In the lab, unstrained ZrTiO4 (alloy, Pbcn) shows a band gap of 3.65 eV (diffuse reflectance at room temperature).
Task: estimate the GGA-PBE result for zirconium titanate (space group P2/c, #13) (under biaxial strain of +2.4% in the (001) plane).
Answer: theoretical bandgap 2.59 eV

Q: What does GGA-PBEsol give for La2FeAlO6 (space group P4/mmm, #123) (remark: doubtful)?
A: The maximum spin magnetic moment on a single atom is 2.107 Bohr magnetons.

Task: estimate the HSE03 result for Li6BiAs (space group P4/mmm).
Answer: theoretical bandgap 0.84 eV

Task: estimate the GGA-PBE result for MgCdSe2 (space group P63mc).
Answer: lowest zone-centre optic mode frequency (negative when imaginary) 27.04 cm^-1

Q: What does DFT-LDA give for PdNi3Ge4 (space group Pm, #6) (uniaxially strained by -3% along [100], zero transverse strain)?
A: The density of electronic states g(E) within roughly 0.2 eV on either side of the Fermi level is 0.322 states/eV per atom.

Task: estimate the GGA-PBE result for Ga2NP (space group P3m1) (-1% biaxial strain in the (0001) plane).
Answer: density of electronic states g(E) within roughly 0.2 eV on either side of the Fermi level 0.086 states/eV per atom, strain energy 2.198 meV per atom and avg. in-plane stress (+ = tension) -2.228 GPa

Q: What does r2SCAN meta-GGA give for SnSi7C8 (space group Pm, #6)?
A: The lowest zone-centre optic mode frequency (negative when imaginary) is 126.9 cm^-1, the average ε_∞ is 6.962 and the orientationally averaged refractive index in the long-wavelength limit is 2.639.

Task: estimate the PET-OMat-S (machine-learned potential) result for alpha-Ga2O3 (space group R-3c) (-1.5% biaxial strain in the (11-20) plane).
Answer: strain energy 4.925 meV per atom and avg. in-plane stress (+ = tension) -5.377 GPa